compound	space group	system	expt.	theory	remark	result
ordered InAs0.25P0.75	P-43m	(1 1 0) facet	-	r²SCAN+rVV10	-	E_surf 0.8 J/m²
Ag2ZnGa	Pmm2	(010) surface	-	r²SCAN+rVV10	-	E_surf 1.0 J/m²
Cs5RbIn2Bi2As2	C2/m	-	-	r²SCAN+rVV10	-	bulk modulus B 13 GPa
SrInGaO4	Pnma	-	-	r²SCAN	-	density ρ 6.58 g/cm³; energy above the convex hull of competing phases 66 meV/atom; cohesive energy per atom 4.89 eV/atom
Ti2Co2SnSe	P-4m2	(1 0 1) facet, without spin polarization	-	r²SCAN	may be polar	E_surf 1.8 J/m²
TaPo2Te3	Cmcm	-	-	r²SCAN, intrinsic part, bands filled at 300 K	-	spin Hall conductivity (r2SCAN) 187 ħ/e S/cm; r²SCAN intrinsic SHC for a spin current polarized along its flow direction 463 ħ/e S/cm
K3Pb5ThF17	P1	-	-	r²SCAN	-	cell volume per atom 16 Å³ per atom
Cs5V2Se6	C2/m	-	-	PBEsol	-	theoretical band gap 0.2 eV
Ta2VMn3	P-3m1	-	-	r²SCAN	-	theoretical band gap 0.0 eV
LuPd2Ag2	Cmmm	-	-	PBEsol	-	shear modulus 59 GPa; modulus of elasticity 155 GPa
BaHgSn	P63/mmc	-	volume = 33.17 Å³/atom (diffraction)	r²SCAN	-	cell volume per atom 34 Å³ per atom
BeSiSb2	I-42d	-	-	Boltzmann equation in r²SCAN+rVV10	-	Wigner coherence term as a fraction of the total lattice thermal conductivity at room temperature (r2SCAN, Boltzmann transport) 0.15 %; ratio of κ_L in the most conductive direction to that in the least conductive at room temperature (Boltzmann transport, r²SCAN) 1.07; 300 K lattice thermal conductivity (LTC) in the lowest-κ direction from r2SCAN Boltzmann transport calculations 76.96 W m⁻¹ K⁻¹; mean relative phonon linewidth at room temperature (BTE, r2SCAN) 0.15 %; average lattice thermal conductivity at room temperature (r2SCAN+rVV10) 80.4 W m⁻¹ K⁻¹
Mn2Ga3AlO8	R-3m	element: Al	-	harmonic phonons (r²SCAN+U, with PBEsol+U's Born charges)	-	single-axis r.m.s. atomic displacement √⟨u²⟩ of Al at T = 0 K (r2SCAN with Hubbard U) 0.0434 angstrom; single-axis r.m.s. atomic displacement √⟨u²⟩ of Al at T = 298 K (r2SCAN with Hubbard U) 0.064 angstrom
BeHfTe	Cmcm	-	-	anisotropic Eliashberg theory in r²SCAN	-	T_c (anisotropic Eliashberg, r2SCAN) 0.0 K
Li2Ga2Nb2O9	P-3c1	-	-	HSE06	-	E_form -2.4 eV/atom
LiCaMgAlS4	Pc	-	-	r²SCAN, for one domain at 0 K	-	absolute c-axis piezoelectric strain coefficient d_33 46.9 pC/N